First-principles data

formula, space group, system, experiment, functional, remark, result
hexagonal indium nitride, -, "biaxial ε∥ = +1.2%, (0001) plane", "InN (wurtzite, P63mc): electron mobility 3200 cm²/(V s) (298 K, low doping); unstrained InN (wurtzite, P63mc): hole mobility 30 cm²/(V s) (300 K)", PBEsol on HSE06 bands+SOC, -, "electron mobility averaged over all directions at room temperature 5108 cm²/Vs; average in-plane electron mobility at room temperature (strain plane) 5515 cm²/Vs; electron mobility μ⊥ (perpendicular to the strained plane, T = 300 K) 4296 cm²/Vs; hole mobility μh at room temperature (averaged over directions) 54.56 cm²/Vs; average μh in the strain plane at room temperature 46.05 cm²/Vs; hole drift mobility perpendicular to the plane of strain (T = 300 K) 71.58 cm²/Vs"
antifluorite Na2Se, Fm-3m, at 2 GPa, -, PBEsol on HSE06 bands+SOC, -, electron mobility averaged over all directions at room temperature 128.5 cm²/Vs
AlBP2, "P3m1, #156", "biaxial ε∥ = -1%, (11-20) plane", -, PBEsol on HSE06 bands+SOC, -, "electron mobility averaged over all directions at room temperature 818.1 cm²/Vs; average in-plane electron mobility at room temperature (strain plane) 690.0 cm²/Vs; electron mobility μ⊥ (perpendicular to the strained plane, T = 300 K) 1074 cm²/Vs; hole mobility μh at room temperature (averaged over directions) 391.1 cm²/Vs; average μh in the strain plane at room temperature 454.1 cm²/Vs; hole drift mobility perpendicular to the plane of strain (T = 300 K) 265.2 cm²/Vs"
GaInN3Sc, "P3m1, #156", -, -, PBEsol on HSE06 bands+SOC, -, "electron mobility averaged over all directions at room temperature 273.5 cm²/Vs; electron mobility in the ab plane at room temperature 263.3 cm²/Vs; c-axis component of the electron mobility tensor at room temperature 294.1 cm²/Vs; hole mobility μh at room temperature (averaged over directions) 82.17 cm²/Vs; basal-plane hole mobility at room temperature 70.67 cm²/Vs; hole drift mobility μp (∥ c, T = 300 K) 105.2 cm²/Vs"
zinc-blende SiGe, F-43m, -1.5% biaxial strain in the (001) plane, -, PBEsol on HSE06 bands+SOC, -, "electron mobility averaged over all directions at room temperature 1162 cm²/Vs; average in-plane electron mobility at room temperature (strain plane) 935.4 cm²/Vs; electron mobility μ⊥ (perpendicular to the strained plane, T = 300 K) 1616 cm²/Vs; hole mobility μh at room temperature (averaged over directions) 4497 cm²/Vs; average μh in the strain plane at room temperature 4911 cm²/Vs; hole drift mobility perpendicular to the plane of strain (T = 300 K) 3669 cm²/Vs"
ordered In0.5Ga0.5N, "R3m, #160", uniaxially strained by +1% along [0001], -, PBEsol on HSE06 bands+SOC, -, "electron mobility averaged over all directions at room temperature 2705 cm²/Vs; longitudinal electron mobility (parallel to stress, 300 K) 2946 cm²/Vs; mean electron mobility transverse to the applied stress at room temperature 2584 cm²/Vs; hole mobility μh at room temperature (averaged over directions) 83.85 cm²/Vs; μh along the stress axis at room temperature 33.10 cm²/Vs; μp (⊥ stress, avg., 300 K) 109.2 cm²/Vs"
ordered Sc0.5Ga0.5N, "R-3m, #166", "biaxial ε∥ = +2%, (0001) plane", -, PBEsol on HSE06 bands+SOC, doubtful, "electron mobility averaged over all directions at room temperature 233.8 cm²/Vs; average in-plane electron mobility at room temperature (strain plane) 228.1 cm²/Vs; electron mobility μ⊥ (perpendicular to the strained plane, T = 300 K) 245.1 cm²/Vs; hole mobility μh at room temperature (averaged over directions) 104.8 cm²/Vs; average μh in the strain plane at room temperature 39.14 cm²/Vs; hole drift mobility perpendicular to the plane of strain (T = 300 K) 236.0 cm²/Vs"
rutile tin dioxide, -, "biaxial ε∥ = -1.5%, (001) plane", "unstrained SnO2 (P42/mnm): electron mobility 240 cm²/(V s) (single crystal, 295 K, Hall mobility, Hall effect)", PBEsol on HSE06 bands+SOC, -, "electron mobility averaged over all directions at room temperature 319.9 cm²/Vs; average in-plane electron mobility at room temperature (strain plane) 272.1 cm²/Vs; electron mobility μ⊥ (perpendicular to the strained plane, T = 300 K) 415.5 cm²/Vs"